With DFT-HSE06, we obtain for Co1 Fe4 Ga1 [P4/mmm] a total magnetic moment per atom of 2.32 μ_B/atom.
Calculations on PtS [P42/mmc] (-1.6% biaxial strain in the (110) plane) with DFT-HSE06 yield a strain along the (110) plane normal of 2.629 %.
With DFT-HSE06, we obtain for Cd2 Hg1 S3 Se1 Zn1 [Pmm2] a volumetric mass density of 5.541 g/cm3, an average distance from each atom to its closest neighbor of 2.467 Å, a unit cell dimension a of 4.135 Å, a b lattice parameter of 8.227 Å, a c-axis length of 5.866 Å and a mean bond length at the Se site for 4-fold coordination of 2.563 Å.
With HSE06+BSE, we obtain for Li1 O4 Rb1 W1 [I-4] (uniaxial ε_[001] = -3.6%, ε⊥ = 0) a binding energy of the lowest zero-momentum exciton of 2.744 eV, an energy of the first bright exciton of 4.082 eV and a 589 nm refractive index with excitonic contributions included of 1.711.
In experiments on Mg1 O2 Zn1 (alloy, P63mc), the band gap is 4.5 eV (film). With rMS-RPBEl, we obtain for Mg1 O2 Zn1 [P4/nmm] (+3% strain applied along the [100] axis) a theoretical minimum vertical band gap of 2.836 eV.
Calculations on Co2 Fe8 Ga1 Sn1 [I4/mmm] with PET-OMat-S (machine-learned potential) yield a lowest Γ-point phonon frequency excluding acoustic modes (imaginary reported as negative) of 110.8 cm-1.
Measurements on InNbO4 (P2/c) find a highest zone-centre phonon of 817 cm⁻¹ (powder, Raman spectroscopy). With DFT-PBEsol, we obtain for indium niobate [Cmcm] (remark: without LO-TO splitting) an ω_max(Γ) of 890 cm-1.
With OFR2, we obtain for Ge2 Pt2 Y1 [I4/mmm] a V/N of 18.2 Å³ per atom.
Calculations on TaAu [Cmme] (at 20 GPa) with DFT-r2SCAN yield a lowest Γ-point phonon frequency excluding acoustic modes (imaginary reported as negative) of 56.60 cm-1.
Calculations on Cl2 Se1 Zn2 [P-3m1] with rVV10 yield an average electron effective mass of 0.26 m0.
With DFT (LDA), we obtain for Ba2CaO3 [Immm] a ΔEf of -2.87 eV/atom.
With DFT-r2SCAN, we obtain for Br6 In2 Na1 Y1 [R3] (applied [0001]–[11-20] shear of +1.8%) an average distance from each atom to its closest neighbor of 2.903 Å, a shortest bond length from Br to its first coordination sphere of 2.777 Å and a longest Br–neighbour distance in the first coordination sphere of 3.435 Å.